Ga₂NP (space group No. 156); SCAN; density of states N(E) averaged over approximately E_F ± 0.2 eV: 0.060 states/eV per atom
zinc-blende SiGe (space group F-43m); LDA+SOC; calculated minimum direct band gap: 1.108 eV
tantalum phosphide (space group No. 187); DFT-PBE; min. optical phonon freq. at Γ (imag. as negative): 330.4 cm⁻¹
ScIrSi₃ (space group No. 107); MACE-MPA-0 (machine-learned potential) (remark: without LO-TO splitting); highest Γ-point phonon frequency: 406 cm⁻¹
Al2O3 (space group Pna21), +1% biaxial strain in the (001) plane; DFT-r2SCAN; cell volume per atom: 9.1 Å³/atom; vs expt.: unstrained Al2O3 (Pna21): volume = 8.97 Å³/atom (diffraction)
Cr₂OTeI₂ (space group No. 25); TPSS; calculated electronic band gap: 0.00 eV
FeNbSe₄ (space group No. 187); DFT-PBE (remark: doubtful: the run may have ended in a false, metastable or unconverged electronic or spin state); density of states N(E) averaged over approximately E_F ± 0.2 eV: 1.023 states/eV per atom; largest on-site spin moment: 0.000 Bohr magnetons
hafnia (space group No. 205); DFT-r2SCAN; bulk modulus K: 256 GPa; vs expt.: HfO2 (PbCl2 type, Pnma): bulk modulus = 340 GPa
MoReSe₄ (space group No. 8), uniaxial strain ∥ [100]: -2.4%; rev-vdW-DF2; cell volume per atom: 20.0 Å³/atom
mercury(I) tellurite (space group No. 28), under 1 GPa; HSE06@PBE (remark: doubtful: the step to a band edge, which was taken from another method's bands, may not hold here); calculated minimum direct band gap: 2.802 eV
ZrHfO4 (space group P21/c), -2.25% uniaxial strain along [001]; DFT-PBEsol; a: 5.780 Å; b: 4.914 Å; lattice constant c: 5.685 Å; crystal density: 7.382 g/cm3; average distance from each atom to its closest neighbor: 2.082 Å; distance from hafnium to the closest atom in its first coordination shell: 2.079 Å
Co2NiCu (space group R3m), +0.8% biaxial strain in the (10-10) plane; EAM (force field); strain energy: 1.153 meV atom⁻¹; average of the two in-plane principal stresses (tension taken as positive): 2.025 GPa